Task: estimate the r2SCAN result for Hg2Cd2S3Se in Pm, monoclinic (-1.5% (010) biaxial strain).
Answer: computed minimum direct band gap 0.455 eV

Q: What does GW (G0W0 from HSE06) give for Ge3SeTe2 in I4/mmm, tetragonal (remark: doubtful: the gap is so narrow that the bands may be crossed or inverted)?
A: The computed minimum direct band gap is 0.182 eV.

Q: What does PBEsol give for CdBeZn2S4 in I-42m?
A: The computed minimum direct band gap is 2.292 eV.

Q: What does HSE06 give for CsRbCa2Sb2 (cesium rubidium calcium antimonide) in P4mm, tetragonal (same cell size and shape as CsRbCa2Bi2)?
A: The computed minimum direct band gap is 2.091 eV and the orientationally averaged effective hole mass (harmonic average) is 2.130 m₀.

Q: What does HSE06 give for In2Si2O7 in P21/m, monoclinic (uniaxial strain ∥ [100]: +0.75%)?
A: The computed minimum direct band gap is 4.356 eV.

Q: What does rVV10 give for C6H2Ga2Cl2O4 in P-1, triclinic?
A: The computed minimum direct band gap is 1.110 eV.

Task: estimate the PBEsol result for Zn2OS in I-42d, tetragonal.
Answer: computed minimum direct band gap 1.158 eV

Task: estimate the HSE06 result for Na2PtS2 (sodium platinum sulfide) in Immm, orthorhombic (uniaxial strain ∥ [010]: +1.6%).
Answer: computed minimum direct band gap 2.667 eV, orientationally averaged effective hole mass (harmonic average) 1.052 m₀, strain-induced change in total energy 1.042 meV per atom and uniaxial stress (+ tensile, − compressive) 1.190 GPa

Task: estimate the evGW0@PBEsol result for CuAgSb2O4 in P1.
Answer: computed minimum direct band gap 2.505 eV

When HgBrI (alloy, Cmc21) at ambient pressure is measured, the band gap is 2.7 eV (approximate absorption edge from UV-vis diffuse reflectance).
Q: What does HSE06+D3 give for HgBrI in Cmc21, orthorhombic (pressure: 2 GPa)?
A: The computed minimum direct band gap is 2.869 eV and the median energy of optical transitions is 6.606 eV.

Q: What does HSE06 give for Fe4TiSi3 (iron titanium silicide) in P4/mmm, tetragonal (-1% (001) biaxial strain)?
A: The computed minimum direct band gap is 1.138 eV.

Q: What does HSE06 give for PbSnMgTe3 (lead tin magnesium telluride) in Imm2, orthorhombic (+3% (100) biaxial strain)?
A: The computed minimum direct band gap is 1.222 eV, the strain-induced change in total energy is 13.57 meV per atom and the average in-plane stress (tensile positive) is 2.215 GPa.

Task: estimate the PBEsol result for Li6PSe5Cl in F-43m, cubic.
Answer: computed minimum direct band gap 0.986 eV

Measurements on unstrained SnSr2O4 (Cmce) find an optical gap of 4.6 eV (roughly, at an unstated temperature, by optical absorption).
Q: What does HSE06 give for Ruddlesden-Popper SnSr2O4 in I4/mmm, tetragonal (uniaxial strain ∥ [110]: -1%)?
A: The computed minimum direct band gap is 4.948 eV, the strain-induced change in total energy is 0.808 meV per atom and the uniaxial stress (+ tensile, − compressive) is -1.653 GPa.

Q: What does HSE06+D3 give for Al3In3Se2Te4 in Cm, monoclinic ((001) in-plane biaxial strain of +1%, no out-of-plane cell relaxation)?
A: The computed minimum direct band gap is 1.917 eV, the strain-induced change in total energy is 1.029 meV per atom and the average in-plane stress (tensile positive) is 0.501 GPa.

Q: What does HSE06+D3 give for HP1-SiS2?
A: The computed minimum direct band gap is 4.527 eV and the orientationally averaged effective hole mass (harmonic average) is 1.564 m₀.

Task: estimate the HSE06 result for SnCN2 in R-3m.
Answer: computed minimum direct band gap 2.307 eV

Task: estimate the r2SCAN+D3(BJ)-ATM result for C6H8N2O2 in P21/c, monoclinic (pressure: 0.5 GPa).
Answer: computed minimum direct band gap 2.477 eV

Q: What does r2SCAN50 give for K4AuH3 in Fmmm?
A: The computed minimum direct band gap is 4.724 eV.

Q: What does HSE06 give for KBaAs (potassium barium arsenide) in P-62m, hexagonal?
A: The computed minimum direct band gap is 1.190 eV and the orientationally averaged effective hole mass (harmonic average) is 0.355 m₀.

Q: What does MN15-L give for LiAgC2 in P-6m2 (-3% biaxial strain in the (0001) plane)?
A: The computed minimum direct band gap is 2.459 eV.

Q: What does GW (G0W0 from r2SCAN) give for CsRb3Cd4O2S4 in P1?
A: The computed minimum direct band gap is 2.829 eV.

Q: What does rev-vdW-DF2 give for Hf2ZrSn2S10 (hafnium zirconium tin sulfide) in P-3m1, trigonal (same cell size and shape as Hf2ZrSn2Se10)?
A: The computed minimum direct band gap is 1.426 eV.

Q: What does DD-r2SCANH give for ScRb2SbSe4 in P2/m, monoclinic?
A: The computed minimum direct band gap is 2.158 eV.